First-principles data

Calculations on HfZr2MoN4 in Pmm2 with PBEsol yield an average DOS within approximately ±0.2 eV of the Fermi level of 0.382 states/eV per atom.

Calculations on Hg3FeOF6 in P63mc with PBE+U yield a cell parameter a of 8.025 angstrom and a c-axis lattice parameter of 6.006 angstrom.

Calculations on Al2IrMn in P4/mmm (cell parameters taken from MnNiAl2) with PBEsol yield a calculated band gap E_g of 0.00 eV.

With LDA, we obtain for Zn3V in Pm-3m (under biaxial strain of -4.5% in the (001) plane, other dimensions fixed) an average DOS within approximately ±0.2 eV of the Fermi level of 0.406 states/eV per atom, an average band velocity magnitude at E_F of 4.067 10⁵ m/s, an energy difference ΔE with respect to the unstrained lattice of 63.63 meV atom⁻¹ and a mean biaxial stress (tension positive) of -19.64 GPa.

With rev-vdW-DF2, we obtain for InB3N2P2 in P3m1 an enthalpy of formation of 0.46 eV per atom.

Calculations on AlSc6YN8 in C2/m with PET-OMat-S (machine-learned potential) yield an enthalpy of formation of -1.78 eV per atom.

With PBE+rVV10L, we obtain for PbSnI4 in P2/m a hole conductivity effective mass (directional harmonic mean) of 0.803 m_e.

Calculations on ErS2 in P4/nmm with LDA+U (remark: doubtful: the run may have ended in a false, metastable or unconverged electronic or spin state) yield an average DOS within approximately ±0.2 eV of the Fermi level of 0.696 states/eV per atom and a spin polarisation of the electronic states near the Fermi level of -80.87 %.

With PET-OMat-S (machine-learned potential), we obtain for ordered Si0.5Sn0.5 in R3m (under biaxial strain of -3% in the (0001) plane, other dimensions fixed) an energy difference ΔE with respect to the unstrained lattice of 22.51 meV atom⁻¹ and a mean biaxial stress (tension positive) of -4.621 GPa.

With LDA, we obtain for cubic cesium lead fluoride (biaxial ε_∥ = -1.5%, (001) plane) a mean atomic volume of 20.7 Å³/atom. Experimentally, unstrained CsPbF3 (Pm-3m) has a volume of 21.77 Å³/atom (diffraction).

With PBE+D3(BJ), we obtain for Ga2SeS in P-6m2 a mean atomic volume of 23.0 Å³/atom.

With LDA, we obtain for antifluorite Na2S in Fm-3m (-1.6% biaxial strain in the (001) plane) a mean atomic volume of 21.3 Å³/atom. When unstrained Na2S (Fm-3m) is measured, the volume is 23.39 Å³/atom (diffraction).